DFT results

r2SCAN+D3(BJ) predicts that dimercury diiodide (space group F-43m) (external pressure of 0.5 GPa) has a volume of 45 Å³ per atom. As measured, HgI (I4/mmm) at ambient pressure has a volume of 34.92 Å³/atom (150 K, diffraction).
TASK predicts that α-calcium difluoride (uniaxially strained by -0.5% along [111]) has a hole mass (harmonic mean over directions) of 2.131 m_e.
HSE06 predicts that Zn3Hg3SSe5 (space group P3m1) (under biaxial strain of +3.6% in the (0001) plane) has a calculated smallest direct gap of 0.647 eV.
HSE06 predicts that Sn2TiS6 (space group P-31m) has a calculated smallest direct gap of 1.201 eV.
mBEEF gives Sc2MgO4 (space group Cmce) (in the MgLu2O4 lattice) an electron effective mass of 1.34 electron masses.
AM05 gives InCuPtSc (space group F-43m) a calculated band gap of 0.0 eV.
PET-OMat-S (machine-learned potential) predicts that Mn2PbCl6 (space group P-31m) (uniaxially strained by -1% along [0001]) has an energy relative to the unstrained cell of 0.217 meV/atom and a uniaxial stress, positive in tension of -0.263 GPa.
r2SCAN gives HgLiPS4 (space group I-4) a hole mass (harmonic mean over directions) of 1.002 m_e.
N12 gives Ga6K (space group Pm-3m) a volume of 31 Å³ per atom.
PBEsol gives Os4IrCoSi2 (space group P-4m2) a calculated band gap of 0.0 eV.
HISS predicts that Gd6GeTe3Se2 (space group C2/m) (remark: not the ground state) has a density of states within about 0.4 eV of the Fermi level of 0.326 states/eV per atom, a spin polarisation near the Fermi level of 7.97 % and a largest spin moment on one atom of 7.148 μB.
r2SCAN gives AlIn4P3Sb2 (space group Imm2) a formation energy of -0.3 eV per atom.
r2SCAN predicts that RbKAg2Cl6 (space group P-1) (at 8 GPa) (remark: doubtful: two programs disagree under PBEsol) has a reflectance at 589 nm of 10.56 %.
MACE-MPA-0 (machine-learned potential) predicts that In3Sn (space group P63/mmc) has an elastic constant C44 of 0.48 GPa and a Poisson's ratio (Hill average) of 0.475.
optPBE-vdW gives Nb5Ir4Pd (space group P4/mmm) a density of states within about 0.2 eV of the Fermi level of 0.851 states/eV per atom.
PBEsol gives GaRh3Ge2 (space group P6/mmm) a bulk modulus of 173 GPa.
PET-OMAD-S (machine-learned potential) predicts that AlNaGeSe4 (space group I-4) has a volume of 27 Å³ per atom.
r2SCAN predicts that Hf4Ru5Zn (space group P4/mmm) (at 5 GPa) has a change in volume of -2.282 %.
PET-OMat-S (machine-learned potential) predicts that Sc4GaC2Bi (space group P-6m2) (remark: without LO-TO splitting) has a highest zone-center phonon of 518 cm⁻¹.
r2SCAN gives PbSnMo6 (space group Pm-3) (under biaxial strain of -1.5% in the (001) plane) a density of states within about 0.2 eV of the Fermi level of 0.547 states/eV per atom, an energy relative to the unstrained cell of 11.23 meV/atom and a mean in-plane stress, positive in tension of -7.114 GPa.
PET-MAD-S 1.6 (machine-learned potential) predicts that BaSeCl (space group Immm) (remark: doubtful: the cell is unstable against strain in DFT) has a bulk modulus of 27 GPa.
r2SCAN+rVV10 predicts that HgGeS (space group P3m1) has a lattice constant a of 3.439 Å, a lattice constant c of 7.340 Å, a density of 6.744 g/cm³ and a mean distance to the nearest neighbour of 2.748 Å.
r2SCAN predicts that Sn2Si4C5Ge (space group Pmm2) has a formation energy of 0.3 eV per atom.
HSE06 gives Sn2Pb2S3Te (space group Cm) an onset of strong absorption (10 per μm) of 0.634 eV, a reflectance at 589 nm of 55.80 %, a refractive index at 589 nm of 5.623, an extinction coefficient at 589 nm of 2.651, a refractive index at 193 nm of 1.044 and an extinction coefficient at 193 nm of 1.869.
r2SCAN predicts that Cu2LuO4 (space group I4_1/a) (uniaxially strained by +1% along [001]) has a lattice constant a of 5.559 Å, a lattice constant c of 9.605 Å, a density of 8.192 g/cm³, a mean distance to the nearest neighbour of 1.938 Å, a shortest distance from O to its first shell of neighbours of 1.875 Å and a longest distance from O to its first shell of neighbours of 1.906 Å.
r2SCAN predicts that Co3Fe5Ti (space group Imm2) (remark: doubtful) has a volume of 12 Å³ per atom.
HSE06+D3 gives C12H9NOS2 (space group P2_1/c) an electron effective mass of 3.74 electron masses.
BEEF-vdW predicts that AgMnZnAsTe4 (space group I-4) (on the lattice of AgLiMnAsTe4) has a calculated band gap of 0.5 eV.
LDA predicts that Fe2Pd3Au (space group P4/mmm) (spins ferromagnetic) has a magnetic moment of 1.1 μB per atom.
PBEsol gives Al2TaHf3C2 (space group P-3m1) a volume of 16 Å³ per atom.
LDA gives Au2Pt9Mn (space group P4/mmm) a volume of 15 Å³ per atom.
PBEsol gives Ni2Ca3Sr2 (space group C2/m) (remark: without LO-TO splitting) a highest zone-center phonon of 194 cm⁻¹.